First-principles data

With HSE06+D3, we obtain for cadmium(II) bromide (CdBr2) (space group P63mc) a calculated least direct gap of 4.09 eV, a calculated band gap with spin-orbit coupling of 3.92 eV and a density of 5.38 g/cm³. When CdBr2 (R-3m) is measured, the band gap is 4.5 eV and the density is 5.19 g/cm³ (298 K).
With HSE06 hybrid DFT, we obtain for MgSr2Ge2O7 melilite a calculated least direct gap of 5.60 eV, a calculated band gap with spin-orbit coupling of 5.50 eV, a density of 4.24 g/cm³ and an energy above competing phases of -18 meV/atom.
With HSE06 hybrid DFT, we obtain for Al4Ga2O9 (space group P-3c1) a calculated least direct gap of 6.72 eV, a density of 4.90 g/cm³ and an energy above competing phases of 18 meV/atom.
With HSE06 hybrid DFT, we obtain for PbFCl-type bismuth oxide bromide a calculated least direct gap of 3.30 eV and a calculated band gap with spin-orbit coupling of 2.69 eV. In experiments on BiOBr (P4/nmm), the smallest direct gap is 3.0 eV (293 K, optical absorption) and the band gap is 2.83 eV (powder, diffuse reflectance).
Calculations on SbAsO4 (space group P21/m) with HSE06 hybrid DFT yield a calculated least direct gap of 4.91 eV.
Calculations on ZrNa2Se3 (space group C2/m) with HSE06 hybrid DFT yield a calculated least direct gap of 2.26 eV and a calculated band gap with spin-orbit coupling of 1.95 eV.
With HSE06 hybrid DFT, we obtain for Cs2TeO2F4 (space group C2/m) a calculated least direct gap of 5.21 eV.
With HSE06 hybrid DFT, we obtain for α-ZrBa2F8 a calculated least direct gap of 8.47 eV and a calculated band gap with spin-orbit coupling of 8.45 eV.